Simulation summary

We ran LDA (VWN)+SOC on In (indium) [Im-3m] and found that its calculated electronic band gap is 0.00 eV. Experiment gives In (phase not stated) a band gap of 0 eV (a metal, no gap).
When rutile-type silica is calculated with PBE, the calculated electronic band gap is 5.01 eV. Experimentally, it has an optical gap of 8.75 eV (single crystal, 290 K, optical absorption threshold).
We ran GLLB-SC on Ge$_4$S$_2$SeTe [Pm] (+1% biaxial strain in the (001) plane) and found that its calculated electronic band gap is 1.33 eV.
When Sc3AlN4 [R-3m] is calculated with mBJ, the calculated electronic band gap is 1.20 eV.